Computed values

r2SCAN+SOC predicts that HgZnPb2Bi4 (I-4) has a density of states within about 0.2 eV of the Fermi level of 0.181 states/eV per atom.

r2SCAN+rVV10 predicts that Fe3Ge (Fm-3m) ((110) in-plane biaxial strain of +2%) has a density of states within about 0.2 eV of the Fermi level of 0.754 states/eV per atom, a mean Fermi velocity of 3.575 10⁵ m/s, a spin polarisation near the Fermi level of -50.96 % and a largest spin moment on one atom of 2.692 μB. In experiments on unstrained Fe3Ge (Pm-3m), the ordered moment is 2.2 μB (for Fe, by magnetisation measurements).

optB88-vdW gives Sc2Si (P-62m) a density of states within about 0.2 eV of the Fermi level of 1.366 states/eV per atom.

optB88-vdW predicts that La3ZnIn2 (P4/mmm) has a density of states within about 0.2 eV of the Fermi level of 0.930 states/eV per atom.